{"compound": "rhombohedral HgAsF6", "space_group": "R-3", "method": "r2SCAN+rVV10", "magnetic moment per atom [Bohr magnetons per atom]": 0.00}
{"compound": "orthorhombic barium carbonate", "space_group": "Pmmn", "method": "HSE", "cell volume per atom [Å^3/atom]": 13.5, "experiment": "BaCO3 (Pnma): volume = 15.19 Å³/atom (diffraction)"}
{"compound": "monoclinic ordered CsCdIn0.5Al0.5Te3", "space_group": "C2/c", "method": "HSE", "cell volume per atom [Å^3/atom]": 40.2}
{"compound": "cubic Ra4Ba4PtHf7O24", "space_group": "P-43m", "method": "HSE", "computed electronic band gap E_g with SOC included [eV]": 3.50}
{"compound": "monoclinic K2HgZn2GeTe6", "space_group": "C2/c", "method": "HSE", "computed E_g^dir [eV]": 1.25}
{"compound": "orthorhombic hafnium(IV) oxide", "space_group": "Pbcn", "method": "r²SCAN", "fraction of the positive contribution to thermal expansion canceled by modes with negative Grüneisen parameters at 300 K (r2SCAN) [%]": 24, "α_V/3 at 300 K (r2SCAN, full QHA) [×10⁻⁶ K⁻¹]": 2.5, "experiment": "HfO2 (monoclinic, P21/c): linear thermal expansion coefficient = 5.85 10⁻⁶/K (298 to 1273 K)"}
{"compound": "tetragonal ScHfN2", "space_group": "I41/amd", "method": "r²SCAN", "density [g/cm3]": 9.15, "energy above the lowest-energy combination of other phases [meV per atom]": -8, "crystal binding energy relative to isolated atoms [eV/atom]": 7.13, "electronic DOS g(E_F) [per eV per atom]": 0.22}
{"compound": "monoclinic InSn3Sb", "space_group": "Cc", "method": "r2SCAN+rVV10", "density [g/cm3]": 5.60, "energy above the lowest-energy combination of other phases [meV per atom]": 62, "crystal binding energy relative to isolated atoms [eV/atom]": 3.15, "electronic DOS g(E_F) [per eV per atom]": 0.00}
{"compound": "Si14CP12H4", "space_group": "Cm", "method": "r²SCAN", "E_form [eV/atom]": -0.14}
{"compound": "cubic gallium mononitride", "method": "r²SCAN", "K_0 [GPa]": 197, "experiment": "GaN (wurtzite, P63mc): bulk modulus = 210 GPa (300 K, adiabatic, from the measured elastic constants)"}
{"compound": "Ca2LaY5Te8", "space_group": "P4/mmm", "method": "r2SCAN+rVV10, for the best-conducting or the mean polarisation", "remark": "above a zero of ε1 at 1.97 eV that is too damped to count", "lowest plasmon energy ħω_p (highest-conductivity or averaged polarization) [eV]": 15.44}
{"compound": "cubic RuRh3Be16Al4", "space_group": "P-43m", "method": "GGA-PBEsol", "phonon-limited electrical resistivity at 300 K in the lowest-resistivity direction [uOhm cm]": 17.06, "maximum-to-minimum directional resistivity ratio": 1.00, "phonon-limited electrical resistivity at 77 K from the Ziman formula [uOhm cm]": 0.79, "temperature coefficient of the phonon-limited resistivity at 300 K [% per K]": 0.528, "electron momentum relaxation time at 300 K (Drude model) [fs]": 32.1, "plasma frequency (PBEsol) [eV]": 2.99}
{"compound": "(130) orthorhombic FeIr5 surface", "space_group": "Cmmm", "method": "r²SCAN", "WF [eV]": 4.96}
{"compound": "tetragonal V2O", "space_group": "P42/mnm", "method": "r2SCAN, with independent particles", "film extinction coefficient at 365 nm": 2.90, "optical constant n of the film at a wavelength of 365 nm": 2.73}
{"compound": "orthorhombic HoNbO3", "space_group": "Pca21", "method": "r2SCAN+U", "cell volume per atom [Å^3/atom]": 12.6}
{"compound": "Y2MgZrS6", "space_group": "P21/c", "method": "MPB, on r2SCAN+rVV10 with the gap of HSE06", "lower wavelength bound of a waveguide's anomalous-dispersion regime [nm]": 748}
{"compound": "orthorhombic TaW2B3", "space_group": "Cmcm", "method": "Meep, on r2SCAN+D4", "wire grid polarizer contrast ratio at 193 nm [dB]": 26.3, "TM transmittance of the wire-grid polarizer at 193 nm [%]": 31}
{"compound": "orthorhombic SrV3O9", "space_group": "C2221", "method": "r²SCAN", "computed VBM–CBM gap [eV]": 0.78}
{"compound": "tetragonal AlVWO6", "space_group": "P42nm", "method": "r2SCAN+U", "E_form [eV/atom]": -2.64}
{"compound": "monoclinic ordered BaSb1.5As0.5", "space_group": "Pm", "method": "r2SCAN+rVV10", "cell volume per atom [Å^3/atom]": 33.9}
{"compound": "cubic Sn4S5", "space_group": "P213", "method": "HSE", "computed VBM–CBM gap [eV]": 1.79}
{"compound": "BeSiSb2", "space_group": "I-42d", "system": "(102) surface", "method": "r2SCAN+rVV10", "surface energy [J/m^2]": 0.98}
{"compound": "tetragonal lithium aluminium oxide", "space_group": "I41/amd", "method": "r²SCAN", "static ε_r": 14.3}
{"compound": "tetragonal manganese(II) tantalate", "space_group": "P42/mnm", "method": "PBEsol+U", "static ε_r": 35.9, "experiment": "MnTa2O6 (Pbcn): static permittivity = 20.3 (ceramic, microwave frequency)"}
{"compound": "orthorhombic K2HgCl4", "space_group": "Cmmm", "method": "r²SCAN", "electronic contribution to the dielectric constant from r2SCAN": 2.55}
{"compound": "cubic MgAlTi6N8", "space_group": "Fm-3m", "method": "GGA-PBEsol", "magnetic moment per atom [Bohr magnetons per atom]": 0.00}
{"compound": "monoclinic Sc4N3", "space_group": "C2/m", "system": "spin-orbit: if heavy", "method": "r²SCAN", "phonon-limited resistivity at 300 K along the most conductive direction (r2SCAN, with any spin-orbit correction) [uOhm cm]": 14.24, "maximum-to-minimum directional resistivity ratio from r2SCAN with any spin-orbit coupling correction": 5.41, "phonon-limited electrical resistivity at 77 K from the Ziman formula [uOhm cm]": 1.11, "d ln ρ_e-ph/dT at T = 300 K (r2SCAN, SOC-corrected where applicable) [% per K]": 0.486, "τ_Drude (300 K, r2SCAN, SOC-corrected where applicable) [fs]": 25.8, "plasma frequency ω_p (r²SCAN, with any spin-orbit correction) [eV]": 2.66}
{"compound": "NaCuO", "space_group": "I4/mmm", "system": "temperature: 300, mass of: Na, mass: 39.1", "method": "Boltzmann equation in r2SCAN+U, with Na's mass set to 39.1", "Tr(κ_ph)/3 at T = 300 K from the phonon Boltzmann equation at the r2SCAN+U level, with one atomic species assigned a different mass [W m⁻¹ K⁻¹]": 4.54, "lattice thermal conductivity along the most conductive direction at 300 K from the Boltzmann transport equation (r2SCAN+U, atomic mass of one element changed) [W m⁻¹ K⁻¹]": 4.67, "r2SCAN+U BTE phonon thermal conductivity κ_ph in the direction of poorest heat conduction at 300 K, with one element's atomic mass changed [W m⁻¹ K⁻¹]": 4.27, "ratio of κ_ph in the most conductive direction to that in the least conductive at 300 K with one element assigned a different mass (BTE, r2SCAN with Hubbard U)": 1.09, "average isotopically pure lattice thermal conductivity at 300 K (BTE, r2SCAN+U, atomic mass of one element modified) [W m⁻¹ K⁻¹]": 4.58, "mean phonon Γ/ω at 300 K (r2SCAN+U BTE, atomic mass of one species altered) [%]": 1.90}
{"compound": "(001) orthorhombic InAsSe surface", "space_group": "Pnma", "method": "r2SCAN+rVV10", "E_vac − E_VBM [eV]": 5.43}
{"compound": "monoclinic IrSbAs", "space_group": "P21/c", "system": "temperature: 600, bands: hse06, carriers: holes, doping: 19", "method": "AMSET without the carriers' screening of phonons (r2SCAN's bands fitted to HSE06's, with spin-orbit coupling)", "p-type Seebeck coefficient S (10¹⁹ cm⁻³, 600 K, AMSET) [μV/K]": 417, "(S²σ)_max for hole doping (AMSET, T = 600 K) [μW/(cm K²)]": 65.8, "maximum p-type power factor along the best axis at 600 K from AMSET [μW/(cm K²)]": 101.4, "AMSET p-type PF_best/PF_worst at 600 K and the optimal doping for the best axis": 2.9, "dimensionless figure of merit at 600 K, optimized over hole concentration, for an assumed phonon thermal conductivity": 1.70}
{"compound": "rhombohedral In6WO12", "space_group": "R-3", "method": "Meep, on r2SCAN with the gap of HSE06", "metalens zone efficiency at 633 nm [%]": 36}
{"compound": "orthorhombic SrFe2OS2", "space_group": "Pmmn", "method": "r²SCAN", "density [g/cm3]": 4.13, "energy above the lowest-energy combination of other phases [meV per atom]": -7, "crystal binding energy relative to isolated atoms [eV/atom]": 4.79}